compound & symmetry & case & theory & remark & ionization potential [eV] & measured \\
\hline
InGaZnO$_4$ (IGZO) & R3m, rhombohedral & (11$\bar{2}$0) slab, 6.6 Å thick & DFT-PBEsol & - & 6.38 & - \\
hexagonal lanthana(0001) surface & P$\bar{3}$m1, trigonal & 12.1 Å thick & vdW-DF2 & - & 5.82 & - \\
polar orthorhombic hafnia(100) surface & Pca2$_1$, orthorhombic & 5.3 Å thick & DFT (LDA) & - & 7.44 & - \\
zinc blende cadmium selenide(110) surface & - & 17.2 Å thick & RPBE & - & 5.56 & CdSe (phase not stated): ionisation energy = 6.62 eV (single crystal, (110) face, 1x1 surface) \\
Al$_2$S$_3$ (aluminium sulfide) & R$\bar{3}$c, rhombohedral & (10$\bar{1}$1) slab, 5.0 Å thick & PBE+D3 & - & 6.02 & - \\
MgS & - & (001) film, about 10 Å thick, with Sr for the outermost Mg & DFT-PBE & - & 4.47 & - \\
Si$_3$H & - & nanosheet, Cl substituted for the outermost H atoms & DFT-PBE & - & 5.70 & - \\
AgCuO(100) surface & P4$_3$22, tetragonal & 4.4 Å thick & optB88-vdW & - & 5.40 & - \\
In$_4$GaP$_4$As(010) surface & Cm, monoclinic & 4.1 Å thick & PBE+D3(BJ) & - & 5.22 & - \\
WSSe & - & Cr-for-W substitution in a sheet, 8.33% Cr-doped & DFT-PBE & doubtful & 4.98 & - \\
Sb$_2$SeTe$_2$ & R3m, rhombohedral & nanosheet, 1 layer thick & r2SCAN+D3(BJ) & doubtful & 5.02 & - \\
C (carbon) & - & P at a substitutional site in a sheet, site fraction 1/32 & HSE03 & - & 4.66 & - \\
tetragonal STO(100) surface & I4/mcm, tetragonal & 8.3 Å thick & HSE03 & - & 6.94 & SrTiO3 (cubic perovskite, Pm-3m): ionisation energy = 7.5 eV ((001) face, photoelectron spectroscopy) \\
Ga4PAs3 & Cm & (010) surface, 8.0 Å film & MS2 & - & 5.28 & - \\
cubic SrF2 & Fm-3m & (111) surface, 16.6 Å film & DFT-PBEsol & - & 7.77 & SrF2 (Fm-3m): ionisation energy = 10.96 eV (printed as work function, counted from valence band top) \\
BaSe$_2$ (barium diselenide) & C2/c, monoclinic & (010) slab, 4.8 Å thick & HSE06@PBE & - & 5.81 & - \\
CdHgZnSe3 & P3m1 & (11-20) surface, 4.2 Å film & DFT-HSE06 & - & 6.18 & - \\
Bi2InSbTe6 & - & neutral Te vacancy (next to 2 Bi and 1 In) in a sheet, 20-atom cell & DFT-PBEsol & doubtful & 4.97 & - \\
Si (silicon) & C2/m, monoclinic & (110) slab, 13.9 Å film with H-terminated surfaces & DFT-PBEsol & - & 4.66 & - \\
GeBiSbSe$_4$ & R3m, rhombohedral & nanosheet, 1 layer thick & r2SCAN+rVV10 & doubtful & 5.92 & - \\
hexagonal Na3Bi & P63/mmc & (0001) surface, 4.8 Å film & DFT (LDA) & - & 2.95 & - \\
Be2CdZnTe3Se & Cm & (010) surface, 10.3 Å film & DFT-r2SCAN & - & 5.72 & - \\
Sn$_2$SeTe & C2/m, monoclinic & nanosheet, layer count 2 & DFT (LDA) & - & 4.50 & - \\
LiCuS(11$\bar{2}$0) surface & P6$_3$/mmc, hexagonal & 9.7 Å thick & DFT-PBE & - & 5.50 & - \\
beta-silicon carbide(110) surface & - & 20.1 Å film with H-terminated surfaces & LAK & - & 5.34 & - \\
Cd$_2$HgS$_2$Se(11$\bar{2}$0) surface & P3m1, trigonal & 6.4 Å thick & MS2 & - & 5.87 & - \\
MgZnSSe(11$\bar{2}$0) surface & P3m1, trigonal & 10.1 Å thick & SCAN & - & 6.28 & - \\
K$_4$OI$_2$(100) surface & I4/mmm, tetragonal & 10.7 Å thick & PBE+D3(BJ) & - & 2.72 & - \\
α-quartz silicon dioxide(0001) surface & P3$_2$21, trigonal & 7.3 Å thick & DFT-PBE & - & 8.49 & SiO2 (amorphous): ionisation energy = 9.4 eV \\
zinc-blende ZnSe & F-43m & (110) surface, 11.9 Å film & DFT-PBE & - & 5.65 & ionisation energy = 6.82 eV ((110) face) \\
cubic tricesium hexafluoroaluminate(110) surface & - & 6.5 Å thick & DFT (LDA) & - & 6.28 & - \\
Sn2SSe & Pmn21 & (100) surface, 6.2 Å film & HSE06@PBE & - & 5.20 & - \\